## ordered Ta0.25Nb0.75C (Pm-3m, cubic)
r²SCAN+rVV10 results
bulk modulus B_0: 324 GPa

## Er3CuAl3Ge2 (P-62m, hexagonal)
DFT-r2SCAN results
bulk modulus B_0: 94 GPa

## K8Li8Pb7SiF48 (P312)
PBE0 results
ρ: 3.88 g cm⁻³
energy above the convex hull of competing phases: 3 meV/atom

## PbMgCdO4 (Imma, orthorhombic)
r²SCAN+rVV10 results
formation energy: -1.70 eV per atom

## Zn2V2O7 (P-1, triclinic)
DFT-r2SCAN results
ρ: 4.22 g cm⁻³
energy above the convex hull of competing phases: 13 meV/atom
cohesive energy of the solid: 5.16 eV per atom

## LiSrSb (Pnma, orthorhombic), (210)-oriented surface
DFT-r2SCAN results
γ_surf: 0.63 J m-2

## GaGeS3 (P-31m)
r²SCAN+rVV10 results
modulus of rigidity: 19 GPa
E: 48 GPa

## Sc3ZrO (Cm, monoclinic), (010)-oriented surface
r²SCAN+rVV10 results
γ_surf: 1.68 J m-2

## LuFe10Si2 (Immm, orthorhombic)
DFT-r2SCAN results
net spin moment: 1.85 Bohr magnetons per atom

## CaGeO3 wollastonite (P-1)
DFT-HSE06 results
net spin moment: 0.00 Bohr magnetons per atom

## Cs2GeSe4 (C2/m, monoclinic)
r²SCAN+rVV10 results
formation energy: -0.94 eV per atom

## CsErCdTe3 (Cmcm, orthorhombic)
DFT-HSE06 results
remark: 4f levels left out
calculated bandgap: 2.27 eV

## MgGa2SnN4 (I-42m, tetragonal)
DFT-HSE06 results
calculated minimum direct band gap: 2.40 eV

## Na3GdI3Cl3 (R3, rhombohedral)
DFT-HSE06 results
calculated minimum direct band gap: 4.34 eV

## ZnGa2GeN4 (Pmn21)
DFT-HSE06 results
calculated minimum direct band gap: 3.23 eV
calculated band gap with SOC: 3.23 eV
experimental value: ZnGa2GeN4 (alloy, P63mc): band gap 3.02 eV

## PdAg2S (Cmcm), neutral Ag vacancy, Ag-rich
DFT-r2SCAN results
energy of formation: 0.14 eV